First-principles data

Within PET-OMat-S (machine-learned potential), Cd3 Pb1 Se5 Sn1 (R3m, rhombohedral) (remark: without LO-TO splitting) is found to have a maximum zone-center phonon frequency (no LO-TO splitting) of 154 cm-1.

Within r²SCAN, C1 N3 Ru2 V2 (Cmmm, orthorhombic) is found to have a ΔH$_f$ of -0.1 eV/atom.

Within PET-OMat-S (machine-learned potential), Co2 Mn1 Pd2 (I4mm, tetragonal) is found to have a compression modulus of 158 GPa.

Within HSE06, Ba1 S4 Ti1 (C2/c, monoclinic) (under biaxial strain of -2% in the (100) plane) is found to have a calculated energy gap of 2.3 eV.

Ca2 Ge2 Mn1 O7 (P$\bar{4}$2$_1$m, tetragonal) was studied in r²SCAN, where its highest spin moment of any atom equals 4.480 μ_B.

Within HSE06, Mo2 O8 W1 (P$\bar{3}$m1, trigonal) (under biaxial strain of +3% in the (001) plane) is found to have a calculated energy gap of 0.0 eV.

yttrium monotelluride (YTe) (P6$_3$/mmc, hexagonal) was studied in r²SCAN, where its ΔH$_f$ equals -1.6 eV/atom.

Within PBEsol, Cu2 Lu1 O2 Sc1 Se2 (P4mm, tetragonal) is found to have a calculated smallest valence-to-conduction band gap at the same k-point of 1.223 eV.

C14 TaCo$_2$ (P6$_3$/mmc, hexagonal) (uniaxial [11$\bar{2}$0] strain of +4.5%) was studied in SevenNet-l3i5 (machine-learned potential), where its ΔE vs. the undeformed cell equals 15.66 meV per atom and its uniaxial stress (+ tensile, − compressive) equals 8.727 GPa.

In2H2FBr3 (P3m1) was studied in MVS, where its calculated smallest valence-to-conduction band gap at the same k-point equals 2.318 eV.

Within HSE06, Be1 Se2 Zn1 (Pmc2$_1$, orthorhombic) is found to have a volume of 20 Å3/atom.

Bi2 Hf2 Ni1 Ru1 (I$\bar{4}$2d, tetragonal) was studied in PBEsol, where its calculated energy gap equals 0.4 eV.

Within HSE06, Pb1 Pt1 Ti1 (F$\bar{4}$3m, cubic) is found to have a ΔH$_f$ of -0.7 eV/atom.

Within PBEsol, Hf3 Nb1 O8 (P$\bar{4}$m2, tetragonal) (-2.25% (001) biaxial strain, out-of-plane dimension fixed) (remark: doubtful: the average over energy may be far from the value at the Fermi level itself, and can even change the other way) is found to have a DOS within ~0.4 eV of E$_F$ of 0.311 states/eV per atom.

In2NbVO8 (P2) (on the lattice of In2TaNbO8) was studied in PBEsol (remark: doubtful), where its harmonic mean of the directional hole effective masses equals 1.371 m_e.

Experimentally, unstrained BP (F-43m) has a volume of 11.68 Å³/atom (diffraction). Within r2SCAN+rVV10, boron phosphide (BP) (P6$_3$/mmc, hexagonal) (under biaxial strain of -1.5% in the (0001) plane) is found to have a volume of 17 Å3/atom.

Within r²SCAN, Al1 In3 N5 Sc1 (Imm2, orthorhombic) (under biaxial strain of +3% in the (001) plane) is found to have a volume of 14 Å3/atom.

Within MACE-MPA-0 (machine-learned potential), Li2TlAsI6 (R-3) is found to have a volume of 40 Å3/atom.

Cd3 Mg1 Se3 Te1 (Pmm2, orthorhombic) (+1% (001) biaxial strain, out-of-plane dimension fixed) was studied in r²SCAN, where its calculated energy gap equals 0.0 eV.

Ag1 As1 Pb1 S4 (I$\bar{4}$, tetragonal) was studied in MVS, where its harmonic mean of the directional hole effective masses equals 0.764 m_e.

Within PBEsol+D3(BJ), C$_{14}$H$_8$Se$_2$ (P2$_1$/c, monoclinic) (remark: doubtful) is found to have a harmonic mean of the directional hole effective masses of 3.590 m_e.

Co1 Cu1 Mg1 Zn1 (Pmmm, orthorhombic) (keeping the MgRhCuZn lattice) was studied in AM05, where its DOS within ~0.2 eV of E$_F$ equals 0.575 states/eV per atom, its average Fermi velocity equals 3.301 10⁵ m/s and its highest spin moment of any atom equals 0.000 μ_B.

Within PET-OMat-S (machine-learned potential), MnPd5As (P4/mmm) (-3% biaxial strain in the (001) plane) (remark: not the ground state) is found to have a volume of 16 Å3/atom.

Ba2 F2 Hg1 Se2 (P$\bar{4}$m2, tetragonal) was studied in r²SCAN, where its calculated smallest valence-to-conduction band gap at the same k-point equals 1.598 eV.